Simulation summary

crystal & symmetry & case & functional & remark & result & measured \\
\hline
LiIn & Fd-3m & - & r2SCAN & - & formation energy per atom -0.37 eV/atom & - \\
In$_{2}$Ga$_{2}$Sb$_{3}$As & R3m & - & PET-OMat-S (machine-learned potential) & - & shear modulus (VRH average) 22.91 GPa; Hill-averaged Young's modulus 58.20 GPa; second-order elastic constant C$_{11}$ 76.47 GPa; second-order elastic constant C$_{12}$ 26.93 GPa; second-order elastic constant C$_{13}$ 22.00 GPa; second-order elastic constant C$_{33}$ 85.11 GPa & - \\
InGa$_{4}$AsSb$_{4}$ & R3m & +2% biaxial strain in the (0001) plane & PET-OMat-S (machine-learned potential) & - & mean atomic volume 31.0 Å3/atom & - \\
HfPtS$_{4}$ & P2/m & - & optB88-vdW & - & theoretical VBM–CBM gap 0.75 eV & - \\
PbBe3O4 & P-62c & - & MACE-MPA-0 (machine-learned potential) & - & bulk modulus B 130 GPa & - \\
A-type Y$_{2}$O$_{3}$ & - & +0.5% biaxial strain in the (0001) plane & PBE & - & electron band mass 0.81 m0 & - \\
LaScY2O6 & R3 & - & PBE & - & mean atomic volume 14.7 Å3/atom & - \\
Sn$_{2}$Ge$_{2}$SSe$_{3}$ & Pm & at 3 GPa & GW (G0W0@PBE) & - & theoretical VBM–CBM gap 0.45 eV & - \\
W3MoSSe7 & P3m1 & +2% biaxial strain in the (0001) plane & rev-vdW-DF2 & - & strain perpendicular to the (0001) plane -0.895 % & - \\
Sr$_{2}$AlTaO$_{6}$ & C2/m & - & HSE06@PBE & - & theoretical lowest direct band-gap energy E$_{dir}$ 5.518 eV & - \\
ReTi$_2$WS$_8$ & P$\bar{6}$m2 & - & PBE+D3(BJ) & - & mean atomic volume 17.7 Å3/atom & - \\
Sr$_{2}$BiTaO$_{6}$ & R$\bar{3}$ & +2% biaxial strain in the (0001) plane & PET-OMAD-S+D3(BJ) (machine-learned potential) & - & ΔE vs. the undeformed cell 10.37 meV atom⁻¹; mean in-plane stress (negative in compression) 5.681 GPa & - \\
Hg$_{5}$S$_{2}$Se$_{2}$Te & Imm2 & +3% shear strain between [010] and [100] & PBEsol & - & mean NN distance 2.629 Å; minimum first-shell coordination distance d$_{min}$ of Hg 2.570 Å; distance from mercury to the furthest atom in its first coordination sphere 2.787 Å & - \\
Sc5GaN6 & C2/m & - & r2SCAN & - & formation energy per atom -1.83 eV/atom & - \\
NbW$_{3}$Te$_{8}$ & Pm & - & rev-vdW-DF2 & - & mean atomic volume 25.7 Å3/atom & - \\
ordered Ga$_{0.5}$Al$_{0.5}$N & Cm & -2% biaxial strain in the (100) plane & PBE0@PBE & - & theoretical VBM–CBM gap 5.11 eV & - \\
Al$_{2}$B$_{2}$N$_{3}$P & P$\bar{6}$m2 & - & HSE03 & - & theoretical VBM–CBM gap 1.16 eV & - \\
ordered Ta$_{0.5}$Nb$_{0.5}$Ru$_{3}$ & P4/mmm & - & PET-MAD-S 1.6 (machine-learned potential) & - & second-order elastic constant C$_{44}$ 148.6 GPa; ν$_{H}$ 0.341; v$_{L}$ (polycrystal) 5.322 km/s; polycrystalline shear wave velocity 2.617 km/s; Debye temperature from elastic constants 358.3 K & - \\
Na2CoNiO4 & P-3m1 & -1.6% biaxial strain in the (0001) plane & PBEsol & - & mean atomic volume 9.3 Å3/atom & - \\
glaserite K$_{3}$NaS$_{2}$O$_{8}$ & - & +1.2% biaxial strain in the (10-10) plane & PBEsol & - & softest optical mode frequency at q = 0 (negative if unstable) 39.27 cm^-1; average electronic part of the relative permittivity 2.352; polarization-averaged long-wavelength refractive index 1.534 & unstrained K3NaS2O8 (P-3m1): refractive index 1.499 (powder, at 589 nm, along c, grain immersion) \\
rock-salt BaSe & - & +3.6% uniaxial strain along [111], other dimensions held & GW (G0W0@PBE) & - & theoretical VBM–CBM gap 3.13 eV & unstrained BaSe (NaCl type, Fm-3m): band gap 3.42 eV (single crystal, 2 K, indirect, X conduction band to Gamma valence band) \\
ordered WS$_{1.5}$Se$_{0.5}$ & - & sheet, -1% biaxial strain in its plane & HSE06 & - & theoretical lowest direct band-gap energy E$_{dir}$ 2.387 eV & - \\
ordered Nb$_{0.75}$Ta$_{0.25}$O$_{2}$ & Cmmm & - & PET-OMat-S (machine-learned potential) & without LO-TO splitting & maximum zone-center phonon frequency (no LO-TO splitting) 702 cm^-1 & - \\
Fe & I4/mmm & - & PBE & - & electronic DOS in a window of about ±0.4 eV centered on the Fermi energy 1.268 states/eV per atom; maximum local spin moment 1.562 Bohr magnetons & Fe (γ (fcc)): ordered moment 0.7 μB (for Fe, precipitates in fcc copper, 1.5-4.6 K, neutron diffraction) \\
NbSnS$_{3}$Se & P3m1 & - & PBE+D3(BJ) & - & mean atomic volume 21.1 Å3/atom & - \\
Pb$_{2}$HfTiS$_{6}$ & Pmm2 & at 4 GPa & PBE & doubtful & electron band mass 0.43 m0 & - \\
WReSe$_{4}$ & P$\bar{6}$m2 & - & PBE & doubtful: it includes the strain energy of another functional's geometry & formation energy per atom -0.28 eV/atom & - \\
Cd$_{2}$PI & R3m & - & PET-OMat-S+D3(BJ) (machine-learned potential) & without LO-TO splitting & maximum zone-center phonon frequency (no LO-TO splitting) 305 cm^-1 & - \\
Ag5CuSn2 & Pmm2 & -1% biaxial strain in the (010) plane & vdW-DF-cx & doubtful & ΔE vs. the undeformed cell 1.723 meV atom⁻¹ & - \\
MnFeNi$_{2}$ & Imm2 & -1% biaxial strain in the (100) plane & PBEsol & - & unit cell dimension a 3.519 Å; unit-cell edge length b 3.453 Å; c lattice constant 6.925 Å; density 9.007 g/cm³; mean NN distance 2.433 Å; minimum first-shell coordination distance d$_{min}$ of Mn 2.434 Å & - \\
TaW$_{2}$MoSe$_{8}$ & Pmm2 & - & GFN1-xTB (tight binding) & - & electronic DOS in a window of about ±0.4 eV centered on the Fermi energy 0.377 states/eV per atom; shear modulus (VRH average) 32.15 GPa; Hill-averaged Young's modulus 80.42 GPa; ν$_{H}$ 0.251 & - \\
ordered Al$_{0.75}$In$_{0.25}$N & P$\bar{4}$3m & P-43m order & SevenNet-l3i5+D3(BJ) (machine-learned potential) & - & mean atomic volume 11.5 Å3/atom & - \\